## trigonal Hf₃Pt₂ in P-3m1
rev-vdW-DF2 results
mean atomic volume: 20.8 Å3/atom

## orthorhombic Zn₃STe₂ in Imm2
r2SCAN meta-GGA results
mean atomic volume: 25.3 Å3/atom

## tetragonal AgInGeS₄ in I-4
r2SCAN meta-GGA results
mean atomic volume: 24.8 Å3/atom

## BaRu in P63/mmc
TM results
mean atomic volume: 29.2 Å3/atom

## tetragonal B₂PAs in P-4m2, at 16 GPa
DFT (PBEsol) results
mean atomic volume: 11.5 Å3/atom

## rhombohedral Mn in R-3m
DFT-LDA results
mean atomic volume: 10.1 Å3/atom
experiment: Mn (I-43m): volume = 12.21 Å³/atom (298 K, diffraction)

## monoclinic Ca₃MgPAsI₂ in Pm
r2SCAN+rVV10 results
mean atomic volume: 28.9 Å3/atom

## rhombohedral ordered Sn₀.₂Si₀.₃Ge₀.₅ in R3m
r2SCAN meta-GGA results
mean atomic volume: 24.1 Å3/atom

## cubic diamond (C), -1.2% biaxial strain in the (110) plane
AIREBO (force field) results
mean atomic volume: 5.5 Å3/atom
experiment: unstrained C (Fd-3m): volume = 5.67 Å³/atom (303 K, diffraction)

## trigonal TiW₂O₈ in P-3m1
HSE06+D3 results
mean atomic volume: 15.5 Å3/atom

## tetragonal LaPtIn₃ in I4mm, -1% biaxial strain in the (001) plane
DFT (PBEsol) results
mean atomic volume: 24.0 Å3/atom

## trigonal Mg₂PbS₃ in P-3m1
PET-OMAD-S (machine-learned potential) results
mean atomic volume: 20.1 Å3/atom

## trigonal O in P3₂21
HSE06+D3 results
mean atomic volume: 12.7 Å3/atom

## Sr8N4Se in F-43m
DFT (PBEsol) results
mean atomic volume: 27.5 Å3/atom

## hexagonal PdNiBi in P-62m
r2SCAN+rVV10 results
mean atomic volume: 17.4 Å3/atom

## Ba2Zn2SiPb in Amm2
r2SCAN meta-GGA results
mean atomic volume: 30.0 Å3/atom